Simulation summary

Pb3Zn3Te5Se (space group Cm) | LDA | cell volume per atom: 31.2 Å³ per atom
magnesium dibromide (space group R$\bar{3}$m, No. 166) | DSH | computed minimum vertical band gap: 7.232 eV; vs expt.: MgBr2 (P-3m1): band gap 8.2 eV
Ba$_{2}$TaVN$_{6}$ (space group Amm2, No. 38) | HSE06 | directionally averaged hole effective mass (harmonic mean): 0.596 m_0 | maximum zone-centre phonon frequency ω$_{max}$ of the modelled cell: 1232 cm⁻¹
Ta$_{5}$Ge (space group Cmmm, No. 65) | PET-OMAD-S (machine-learned potential) | wavenumber of the lowest-lying optical phonon at the Brillouin zone centre (negative if imaginary): 64.13 cm⁻¹
In3P2Sb (space group I-4m2) | PBEsol | directionally averaged lattice thermal conductivity κ$_{L}$ at 300 K: 12.24 W m⁻¹ K⁻¹ | κ$_{ph}$(300 K) perpendicular to the c axis: 14.12 W m⁻¹ K⁻¹ | directionally averaged lattice thermal conductivity at 300 K without isotope scattering: 12.30 W m⁻¹ K⁻¹
La2S3 (space group R-3c) | HSE06 | ρ: 4.202 g/cm3 | average nearest-neighbour interatomic distance: 2.860 Å | lattice parameter along the a axis: 7.333 Å | c-axis length: 19.04 Å | ⟨d⟩ from the S site to its 4 NNs: 2.896 Å; vs expt.: La2S3 (phase not stated): density 4.91 g/cm³ (given as specific gravity)
RaCd$_{2}$P$_{2}$ (space group P$\bar{3}$m1, No. 164) | PBEsol | elastic-constant Debye temperature T$_{D}$: 250.7 K
Y4Se5S (space group P-1) | TPSSh | computed minimum vertical band gap: 2.093 eV
Pb3SnSTeSe2 (space group Pmm2) | PET-OMat-S (machine-learned potential) | E$_{f}$: -0.48 eV per atom
Rb$_{2}$AsF$_{5}$ (space group I4mm, No. 107) | PBEsol | Voigt–Reuss–Hill shear modulus: 7.70 GPa | Young's modulus E in the Hill approximation: 20.23 GPa | elastic stiffness constant C$_{11}$: 30.17 GPa | elastic stiffness constant C$_{12}$: 11.20 GPa | elastic stiffness constant C$_{13}$: 12.51 GPa
BaScZn2Ge2 (space group P-3m1) | r2SCAN | E$_{f}$: -0.57 eV per atom
Ti$_{5}$Rh$_{3}$ (space group P4/mmm, No. 123) | PET-OMat-S (machine-learned potential) | wavenumber of the lowest-lying optical phonon at the Brillouin zone centre (negative if imaginary): 79.42 cm⁻¹
Zr$_{2}$TaNb$_{5}$O$_{12}$ (space group P1, No. 1) | PBEsol | E$_{f}$: -2.71 eV per atom
SrPd4In (space group F-43m) | PET-OMat-S (machine-learned potential) | polycrystalline longitudinal sound velocity: 3.900 km s⁻¹ | polycrystalline shear wave velocity: 1.827 km s⁻¹ | elastic-constant Debye temperature T$_{D}$: 228.0 K
AgAlCl4 (space group I-4) | HSE06 | lattice parameter along the a axis: 6.055 Å | c-axis length: 10.39 Å | ρ: 2.412 g/cm3 | average nearest-neighbour interatomic distance: 2.228 Å
Ag2ZnPbTe4 (space group I-42m), at 1 GPa | HISS | cell volume per atom: 32.0 Å³ per atom
InBiS$_{4}$ (space group P2/c, No. 13) | HISS | computed minimum vertical band gap: 0.912 eV | directionally averaged hole effective mass (harmonic mean): 0.241 m_0
RuAuBi$_{2}$O$_{6}$ (space group R3, No. 146) | SevenNet-l3i5 (machine-learned potential) (remark: doubtful: the cell is unstable against strain in DFT) | elastic stiffness constant C$_{11}$: 86.60 GPa | elastic stiffness constant C$_{12}$: 144.8 GPa | elastic stiffness constant C$_{13}$: 42.61 GPa | elastic stiffness constant C$_{33}$: 35.31 GPa | elastic stiffness constant C$_{44}$: 16.89 GPa
RbKPdBr4 (space group Pmmm), +1.12% shear strain between [001] and [100] | r²SCANh | computed bandgap energy: 2.32 eV
YTiNO$_{2}$ (space group I2$_{1}$2$_{1}$2$_{1}$, No. 24) | HSE06 | E$_{f}$: -2.88 eV per atom
Cd$_{2}$HgSe$_{3}$ (space group Cc, No. 9) | r2SCAN | E$_{f}$: -0.59 eV per atom
Ga$_{2}$Al$_{3}$P$_{5}$ (space group R3m, No. 160), under 2 GPa | LDA | cell volume per atom: 19.5 Å³ per atom
Sn$_{2}$Ge$_{5}$Si (space group P3m1, No. 156), uniaxial [0001] strain of +3% | r2SCAN | wavenumber of the lowest-lying optical phonon at the Brillouin zone centre (negative if imaginary): 45.12 cm⁻¹
zircon-type ScVO4 (space group I41/amd), at 8 GPa | PBEsol | cell volume per atom: 11.1 Å³ per atom; vs expt.: ScVO4 (I41/amd) at ambient pressure: volume 11.72 Å³/atom (diffraction)